| compound | space group | system | theory | remark | result | lab value |
|---|---|---|---|---|---|---|
| BeZn3SeS3 | Pmm2 | - | r²SCAN+D3(BJ) | - | mean clamped-ion dielectric constant 5.523; long-wavelength index of refraction (isotropic average) 2.350 | - |
| cubic Rb2SnBr6 | - | - | DFT-PBEsol | - | atomic volume 33.3 Å³ per atom | - |
| WMo2S2Se4 | Cm | under uniaxial strain of -1.2% in the [010] direction | optB88-vdW | - | calculated bandgap energy 0.97 eV | - |
| Zr2IrPtCu2Al2 | P-4m2 | - | HISS | - | near-Fermi-level density of states (DOS, window half-width ≈ 0.2 eV) 0.436 states/eV per atom | - |
| AgAu2TeSe3Cl | Cm | - | DFT (r2SCAN) | - | reciprocal of the direction-averaged inverse hole effective mass 0.626 mₑ | - |
| Ti4C2GeSn | P-6m2 | - | SevenNet-l3i5 (machine-learned potential) | - | bulk modulus B_0 131 GPa | - |
| Pt5Au | P4/mmm | under an applied pressure of 10 GPa | EAM (force field) | without LO-TO splitting | highest Γ-point phonon frequency 167 1/cm | - |
| B5N3P2 | Imm2 | - | DFT-PBEsol | - | isotropic shear modulus μ (Hill approximation) 228.5 GPa; Young's modulus (Voigt–Reuss–Hill average) 524.5 GPa; polycrystalline Poisson's ratio ν (Hill average) 0.148; H_V (empirical estimate) 34.50 GPa; v_L (polycrystal) 12.92 km s⁻¹; polycrystalline transverse sound velocity 8.309 km s⁻¹ | - |
| Sb2Ga3BP6 | Pmm2 | - | DFT-PBEsol | - | min. optical phonon freq. at Γ (imag. as negative) -39.22 1/cm | - |
| CdHg2Mn2O5 | R3m | lattice parameters set to CdHg2Zn2O5 values | hybrid DFT (HSE06) | - | near-Fermi-level density of states (DOS, window half-width ≈ 0.2 eV) 0.099 states/eV per atom; spin polarization around the Fermi energy 55.31 %; maximum local spin moment 4.104 μB | - |
| Zr2PtNiGe2 | P-4m2 | - | optB88-vdW | - | E_form -0.89 eV atom⁻¹ | - |
| NaLiSn2I6 | R3 | - | DFT-PBEsol | - | bulk modulus B_0 17 GPa | - |
| CrCdInF6 | P312 | lattice parameters set to MoCdInF6 values | DFT-PBEsol | - | net spin moment 0.33 μB per atom | - |
| AlB4N5 | I-4 | - | BEEF-vdW | - | atomic volume 6.8 Å³ per atom | - |
| ReRh2 | Cmcm | (010) in-plane biaxial strain of -2% | DFT (r2SCAN) | - | atomic volume 13.5 Å³ per atom | - |
| SbSBr | C2/m | - | r²SCAN+D3(BJ) | - | atomic volume 27.2 Å³ per atom | SbSBr (Pnma): volume 26.75 Å³/atom (diffraction) |